Simulation summary

Task: estimate the DFT (r2SCAN) result for L12 TiPd3 (space group Pm-3m).
Answer: lattice constant a 3.893 Å, density 10.33 g/cm³, mean distance to the nearest neighbour 2.753 Å and mean distance from Pd to its 12 nearest neighbours 2.753 Å
Measurements on TiPd3 (Pm-3m) find a = 3.82 Å (diffraction).

Task: estimate the DFT (r2SCAN) result for YIn3O6 (space group R3).
Answer: lattice constant a 5.572 Å, lattice constant c 14.73 Å, density 6.659 g/cm³ and mean distance to the nearest neighbour 2.143 Å

Q: What does hybrid DFT (HSE06) give for Al8P5Sb3 (space group Pm) (+1.5% biaxial strain in the (010) plane)?
A: The lattice constant a is 6.724 Å, the lattice constant b is 4.001 Å, the lattice constant c is 14.25 Å, the density is 3.188 g/cm³, the mean distance to the nearest neighbour is 2.445 Å and the shortest distance from Sb to its first shell of neighbours is 2.597 Å.

Task: estimate the r2SCAN+D3(BJ) result for SnTiTe4 (space group P2/m).
Answer: lattice constant a 6.466 Å, lattice constant b 3.888 Å, lattice constant c 7.218 Å, density 6.197 g/cm³, mean distance to the nearest neighbour 2.805 Å and mean distance from Sn to its 6 nearest neighbours 2.951 Å

Task: estimate the DFT (PBEsol) result for rhombohedral ordered Sn0.25Si0.25Ge0.5 (space group R3m) (biaxial ε∥ = +3%, (0001) plane).
Answer: lattice constant a 4.238 Å, lattice constant c 19.99 Å, density 4.679 g/cm³, mean distance to the nearest neighbour 2.486 Å, shortest distance from Sn to its first shell of neighbours 2.617 Å and longest distance from Sn to its first shell of neighbours 2.653 Å

Q: What does DFT (r2SCAN) give for monoclinic Zr8AgAuIn2 (space group C2/m) (biaxial ε∥ = +1%, (001) plane)?
A: The lattice constant a is 8.783 Å, the lattice constant b is 8.804 Å, the lattice constant c is 7.132 Å, the density is 8.002 g/cm³, the mean distance to the nearest neighbour is 3.102 Å and the shortest distance from Zr to its first shell of neighbours is 3.098 Å.

Q: What does hybrid DFT (HSE06) give for Al2PSb (space group Pmc21)?
A: The lattice constant a is 4.099 Å, the lattice constant b is 7.109 Å, the lattice constant c is 6.740 Å, the density is 3.495 g/cm³, the mean distance to the nearest neighbour is 2.451 Å and the mean distance from Al to its 4 nearest neighbours is 2.522 Å.

Q: What does DFT (r2SCAN) give for PbSnSSe (space group R3m)?
A: The lattice constant a is 4.240 Å, the lattice constant c is 41.59 Å, the density is 6.724 g/cm³, the mean distance to the nearest neighbour is 2.971 Å, the shortest distance from S to its first shell of neighbours is 2.908 Å and the longest distance from S to its first shell of neighbours is 3.017 Å.

Task: estimate the DFT (r2SCAN) result for cubic CaMgIn2 (space group Fm-3m).
Answer: lattice constant a 7.393 Å, density 4.833 g/cm³ and mean distance to the nearest neighbour 3.201 Å

Q: What does DFT (r2SCAN) give for fergusonite LaNbO4 (biaxial ε∥ = +1%, (010) plane)?
A: The lattice constant a is 7.474 Å, the lattice constant b is 11.47 Å, the lattice constant c is 5.293 Å, the density is 5.783 g/cm³, the mean distance to the nearest neighbour is 1.978 Å and the shortest distance from O to its first shell of neighbours is 1.854 Å.
Experiment gives LaNbO4 (monoclinic fergusonite, C2/c) a = 5.558, b = 11.529, c = 5.201 Å (300 K, I2/a setting, powder XRD, on the paper's own axes). Experiment gives unstrained LaNbO4 (monoclinic, C2/c) a density of 5.906 g/cm³ (powder, X-ray density, XRD unit cell).

Task: estimate the DFT (r2SCAN) result for TaNbV2N4 (space group Pmm2).
Answer: lattice constant a 2.863 Å, lattice constant b 5.525 Å, lattice constant c 4.927 Å, density 9.201 g/cm³ and mean distance to the nearest neighbour 2.129 Å

Task: estimate the DFT (r2SCAN) result for orthorhombic RhCu5 (space group Cmmm).
Answer: lattice constant a 3.687 Å, lattice constant b 10.65 Å, lattice constant c 3.637 Å, density 9.783 g/cm³, mean distance to the nearest neighbour 2.520 Å and shortest distance from Rh to its first shell of neighbours 2.562 Å

Task: estimate the DFT (r2SCAN) result for monoclinic HfZrNiS4 (space group Cm).
Answer: lattice constant a 13.18 Å, lattice constant b 3.673 Å, lattice constant c 6.277 Å, density 5.662 g/cm³, mean distance to the nearest neighbour 2.355 Å and β of the conventional cell 118.2 °

Task: estimate the DFT (r2SCAN) result for cubic GaAs.
Answer: lattice constant a 5.666 Å, density 5.281 g/cm³, mean distance to the nearest neighbour 2.454 Å and mean distance from As to its 4 nearest neighbours 2.454 Å
When it is measured, a = 5.653 Å (cubic zinc blende, XRD peak at bulk reference position) and the density is 5.32 g/cm³ (zincblende, 300 K).

Task: estimate the DFT (r2SCAN) result for monoclinic Na2CaSnSTe3 (space group Cm) (biaxial ε∥ = +1%, (100) plane) (remark: doubtful: two programs disagree under PBEsol).
Answer: lattice constant a 9.150 Å and strain normal to the (100) plane -0.990 %

Task: estimate the hybrid DFT (HSE06) result for tetragonal Cu2MnSiSe4 (space group I-42m) (biaxial ε∥ = -0.8%, (001) plane).
Answer: lattice constant a 5.634 Å, lattice constant c 11.09 Å, density 4.964 g/cm³, mean distance to the nearest neighbour 2.361 Å, shortest distance from Se to its first shell of neighbours 2.292 Å and longest distance from Se to its first shell of neighbours 2.570 Å

Task: estimate the DFT (r2SCAN) result for tetragonal W2MoAl (space group P42/mmc).
Answer: lattice constant a 4.986 Å, lattice constant c 4.917 Å, density 13.33 g/cm³ and mean distance to the nearest neighbour 2.548 Å

Task: estimate the DFT (r2SCAN) result for orthorhombic ordered AlP0.75As0.25 (space group Amm2).
Answer: lattice constant a 3.906 Å, lattice constant b 7.810 Å, lattice constant c 11.04 Å, density 2.719 g/cm³, mean distance to the nearest neighbour 2.379 Å and shortest distance from Al to its first shell of neighbours 2.366 Å

Task: estimate the DFT (r2SCAN) result for orthorhombic Al2ZrO5 (space group Cmcm) (biaxial ε∥ = +0.5%, (001) plane).
Answer: lattice constant a 3.651 Å, lattice constant b 9.583 Å, lattice constant c 10.24 Å, density 4.174 g/cm³, mean distance to the nearest neighbour 1.888 Å and shortest distance from O to its first shell of neighbours 1.820 Å

Task: estimate the DFT (r2SCAN) result for CdZn7Se2Te6 (space group Pmm2) (+1.6% biaxial strain in the (010) plane).
Answer: lattice constant a 4.354 Å, lattice constant b 8.490 Å, lattice constant c 12.29 Å, density 5.460 g/cm³, mean distance to the nearest neighbour 2.609 Å and shortest distance from Cd to its first shell of neighbours 2.797 Å

Task: estimate the DFT (r2SCAN) result for trigonal MgYCuP2 (space group P3m1).
Answer: lattice constant a 4.022 Å, lattice constant c 6.750 Å, density 4.191 g/cm³ and mean distance to the nearest neighbour 2.520 Å

Q: What does DFT (r2SCAN) give for MnFeB2 (space group Amm2) (+4.5% biaxial strain in the (001) plane)?
A: The lattice constant a is 3.060 Å, the lattice constant b is 3.095 Å, the lattice constant c is 7.520 Å, the density is 6.174 g/cm³, the mean distance to the nearest neighbour is 1.992 Å and the shortest distance from Fe to its first shell of neighbours is 2.173 Å.

Q: What does DFT (r2SCAN) give for tetragonal K3VO4 (space group I-42m) (biaxial ε∥ = -1%, (001) plane)?
A: The lattice constant a is 5.540 Å, the lattice constant c is 10.42 Å, the density is 2.412 g/cm³, the mean distance to the nearest neighbour is 2.062 Å, the shortest distance from O to its first shell of neighbours is 1.720 Å and the longest distance from O to its first shell of neighbours is 1.720 Å.
As measured, unstrained K3VO4 (β, I-42m) has a = 5.93, c = 8.11 Å (powder, X-ray diffraction).

Task: estimate the DFT (r2SCAN) result for monoclinic Cd2Hg3STe4 (space group Cm) (-2.4% [010] uniaxial strain).
Answer: lattice constant a 23.69 Å, lattice constant b 4.450 Å, lattice constant c 6.513 Å, density 6.886 g/cm³, mean distance to the nearest neighbour 2.717 Å and shortest distance from Cd to its first shell of neighbours 2.545 Å

Q: What does hybrid DFT (HSE06) give for rhombohedral ZnInAsSe (space group R3m)?
A: The lattice constant a is 4.201 Å, the lattice constant c is 20.41 Å, the density is 5.335 g/cm³, the mean distance to the nearest neighbour is 2.508 Å, the shortest distance from As to its first shell of neighbours is 2.447 Å and the longest distance from As to its first shell of neighbours is 2.584 Å.

Q: What does rev-vdW-DF2 give for alpha-HgS?
A: The lattice constant a is 4.199 Å, the lattice constant c is 9.543 Å, the density is 7.954 g/cm³ and the mean distance to the nearest neighbour is 2.406 Å.
In the lab, HgS (P3221) shows a = 4.14, c = 9.49 Å (cinnabar) and a density of 8.09 g/cm³ (vermilion).

Q: What does DFT (r2SCAN) give for tetragonal ordered Ta0.75Nb0.25Cr2 (space group P-4m2)?
A: The lattice constant a is 4.875 Å, the lattice constant c is 6.908 Å, the density is 10.64 g/cm³ and the mean distance to the nearest neighbour is 2.574 Å.

Q: What does DFT (r2SCAN) give for LaRu2SiAs (space group I4mm) (-1% biaxial strain in the (001) plane)?
A: The lattice constant a is 4.179 Å, the lattice constant c is 10.31 Å, the density is 8.187 g/cm³, the mean distance to the nearest neighbour is 2.549 Å, the shortest distance from Si to its first shell of neighbours is 2.355 Å and the longest distance from Si to its first shell of neighbours is 2.355 Å.

Task: estimate the DFT (r2SCAN) result for monoclinic Sc2S3 (space group C2/m).
Answer: lattice constant a 6.408 Å, lattice constant b 11.08 Å, lattice constant c 6.375 Å, density 2.897 g/cm³, mean distance to the nearest neighbour 2.561 Å and β of the conventional cell 109.6 °
As measured, Sc2S3 (Fddd) has a density of 2.917 g/cm³ (x-ray).

Task: estimate the DFT (r2SCAN) result for orthorhombic V5Pd (space group Cmmm) (-1.5% [001] uniaxial strain).
Answer: lattice constant a 4.396 Å, lattice constant b 12.34 Å, lattice constant c 2.955 Å, density 7.482 g/cm³, mean distance to the nearest neighbour 2.492 Å and shortest distance from V to its first shell of neighbours 2.451 Å

Q: What does DFT (r2SCAN) give for orthorhombic CaO2 (space group Immm) (at 10 gigapascals)?
A: The lattice constant a is 3.930 Å, the lattice constant b is 4.030 Å, the lattice constant c is 4.469 Å, the density is 3.381 g/cm³, the mean distance to the nearest neighbour is 1.772 Å and the shortest distance from Ca to its first shell of neighbours is 2.341 Å.
When CaO2 (I4/mmm) at ambient pressure is measured, the density is 3.23 g/cm³.

Q: What does DFT (r2SCAN) give for rhombohedral Mg2Ga3AlO8 (space group R3m) (biaxial ε∥ = -1.5%, (0001) plane)?
A: The lattice constant a is 5.756 Å, the lattice constant c is 14.41 Å, the density is 4.974 g/cm³, the mean distance to the nearest neighbour is 1.889 Å, the shortest distance from O to its first shell of neighbours is 1.809 Å and the longest distance from O to its first shell of neighbours is 2.062 Å.